Compound	Symmetry	System	Method	Remark	Result	measured
Ag2CaO4	I4_1/a	-	LAK	-	calculated smallest direct gap 1.472 eV	-
anatase-type O2Zr	I4_1/amd	-	HSE06@PBE	-	calculated smallest direct gap 6.095 eV	O2Zr (monoclinic, P21/c): smallest direct gap = 5.3 eV (electron energy loss spectroscopy)
Ge2La3Pt2	Immm	-	DFT (PBEsol)	without LO-TO splitting	highest zone-center phonon frequency 210 cm-1	-
Ba3CoNb2O9	P-3m1	+6.75% shear strain between [0001] and [11-20]	GAM	-	net magnetic moment 0.2 μB/atom	unstrained Ba3CoNb2O9 (P-3m1): saturation moment per atom = 0.1 μB (powder, in a saturating field, 0.5 K, SQUID magnetometry)
Cu4Zn3	Immm	at 7.5 GPa	AM05	-	density of states within about 0.2 eV of the Fermi level 0.255 states/eV per atom	-
Ge3NiPt2	R3m	-	PET-OMat-S (machine-learned potential)	-	lowest optical phonon at the zone centre (negative if imaginary) 42.15 cm⁻¹	-
Ag3BiCsRb2Sb	R3m	-	PET-OMat-S (machine-learned potential)	-	formation energy -0.3 eV/atom	-
In2Al3P5	R3m	-	DFT (PBEsol)	-	volume 22 Å³/atom	-
C16H22Br6F2N2Pb	P-1	-	HSE06+D3	doubtful: two programs disagree under rVV10	hole mass (harmonic mean over directions) 5.157 m_e	-
Si2HCl5	P21/c	-	rVV10	doubtful	mean electron effective mass 2.00 m_e	-
Au2BaGeS2Se2	P2_12_12	same cell size and shape as SrAu2GeS2Se2	DFT (PBEsol)	-	calculated band gap 0.6 eV	-
CdO3Sn	R32	ordered R3 structure with 75% unlike-atom pairs	DFT-LDA	doubtful: it includes the strain energy of another functional's geometry	energy relative to the R-3 order with 25% unlike pairs 38.38 meV/atom	-
NbPt2Se3Te3	P3m1	-	rev-vdW-DF2	-	formation energy -0.4 eV/atom	-
Al4As6Ga3Sb	Imm2	-	HSEsol	-	calculated smallest direct gap 1.464 eV	-
WAg	Pm-3m	at 12 GPa	PBEsol+SOC	-	density of states within about 0.2 eV of the Fermi level 1.156 states/eV per atom; mean Fermi velocity 3.666 10⁵ m/s	-
double perovskite AlO6Sr2Ta	Fm-3m	+1% strain applied along the [110] axis	DFT (PBEsol)	-	median energy of the optical transitions 8.880 eV; energy relative to the unstrained cell 0.958 meV/atom; uniaxial stress, positive in tension 2.828 GPa	-
Bi6GeTe10	R-3m	under biaxial strain of -1.2% in the (0001) plane	rev-vdW-DF2	-	calculated band gap 0.5 eV	-
C16H10ZnN4O2	P-1	2 GPa	rVV10	without LO-TO splitting	highest zone-center phonon frequency 3151 cm-1	-
Au2Fe4Pt	Cmmm	-	DFT (PBEsol)	-	volume 14 Å³/atom	-
BiInSe2Te	R-3m	-	PET-OMat-S+D3(BJ) (machine-learned potential)	-	lowest optical phonon at the zone centre (negative if imaginary) 21.48 cm⁻¹	-
Rh3Ru5	Im-3m	same cell size and shape as Ru5Co3	HSE06 hybrid DFT	-	calculated band gap 0.0 eV	-
Ge2NiRuSm	I-4m2	4.5 GPa	DFT (PBEsol)	-	volume 16 Å³/atom	-
YGa3	Pm-3m	-1% biaxial strain in the (001) plane	r2SCAN meta-GGA	-	volume 19 Å³/atom	-
Ag5Mg4Ta	P4/mmm	-	PET-OMat-S (machine-learned potential)	-	volume 18 Å³/atom	-